We ran r2SCAN shifted to the HSE06 gap on Rb2Pb(CO3)2 (space group R-3m) and found that its refractive index n (λ → ∞) is 1.72, its electronic dielectric constant is 2.96, its n(589 nm) is 1.75, its long-wavelength Δn is 0.152, its birefringence (λ = 589 nm) is 0.168 and its Abbe number Vd is 35.
We ran r2SCAN on Ag3 Ni2 O4 (space group P63/mmc) and found that its bare conduction-electron plasma energy Ep is 2.97 eV, its smallest principal Drude plasma energy ħω_p is 1.20 eV, its solar-weighted absorptance of an optically thick sample is 60 %, its visible light transmittance of a 10 nm film is 46 % and its average imaginary part of the interband relative permittivity (800–2500 nm) is 9.2.
We ran r2SCAN on O12 P4 Rb1 Tm1 (space group P21/c) and found that its effective mass of electrons is 0.53 m₀.
We ran HSE06 on Na2CdSi2O6 (space group Pmn21) and found that its theoretical E_gap is 4.8 eV.
When Bi1 Ge1 La4 N1 (space group Cmcm) is calculated with r2SCAN+rVV10, the bulk modulus K is 64 GPa.
When Al2 Pd3 Y3 (space group P63/mcm) is calculated with r2SCAN, the partial DOS of Y 4d states at EF per eV and Y atom is 0.88, the partial DOS of Pd 4d states at EF per eV and Pd atom is 0.14 and the partial DOS of Al 3p states at EF per eV and Al atom is 0.41.
We ran r2SCAN on the 119Sn Mössbauer spectrum of Pd1 Sn8 Sr2 (space group P4/mmm) and found that its average isomer shift relative to CaSnO3 or SnO2 is 2.55 mm/s.
We ran r2SCAN on Cs2AcPu2O7 (space group P1) and found that its energy above the convex hull is 23 meV per atom, its atomization energy per atom is 5.57 eV atom⁻¹, its density is 7.96 g/cm^3 and its ΔEf with SOC is -3.001 eV atom⁻¹.
When Li1 O6 Sr2 Tc1 (space group P21/c) is calculated with r2SCAN shifted to the HSE06 gap, the refractive index at 589 nm in a direction 4° from the a axis is 2.79, the refractive index at 589 nm nearly normal to the ab plane is 2.80 and the refractive index at 589 nm for light polarized along b is 2.81.
We ran r2SCAN on TaV6Ru5 (space group Immm) and found that its mean atoms-in-molecules (AIM) charge on Ta is 0.10 e, its mean atoms-in-molecules (AIM) charge on V is 0.99 e and its mean atoms-in-molecules (AIM) charge on Ru is -1.20 e.
When matlockite (PbClF) is calculated with r2SCAN shifted to the HSE06 gap, the ordinary-ray index of refraction at a wavelength of 589 nm is 2.15 and the nc(589 nm) is 2.04. In experiments on it, the refractive index is 2.145 (matlockite, single crystal, at 589.3 nm, in the basal plane, prism method) and the refractive index is 2.006 (at 589 nm, along c).
We ran r2SCAN on Ge4 Ir3 La2 Zr1 (space group P-4m2) and found that its interband contribution to ε2 at 0.5 eV is 56, its interband contribution to ε2 at 0.75 eV is 31, its interband contribution to ε2 at 1 eV is 23, its interband contribution to ε2 at 1.25 eV is 18, its interband contribution to ε2 at 1.5 eV is 20 and its interband contribution to ε2 at 2 eV is 13.